How well do first-principles methods describe thiogallate-type Hg2SnSe4?

Lattice constant c. Calculations give 11.98 Å with GGA-PBE. In the lab it is 11.55 Å (thiogallate (defect chalcopyrite)).

Volume. Calculations give 29.24 Å³/atom with HSE and 30.06 Å³/atom with GGA-PBE. Experiment gives 27.55 Å³/atom (diffraction).

Density. Calculations give 6.78 g/cm³ with HSE and 6.6 g/cm³ with GGA-PBE. In the lab it is 7.03 g/cm³ (thiogallate (defect chalcopyrite)) and 7.13 g/cm³ (thiogallate (defect chalcopyrite), calculated from lattice parameters, X-ray).

Lattice constant a. Calculations give 5.929 Å with GGA-PBE. Experiment gives 5.779 Å (thiogallate (defect chalcopyrite)).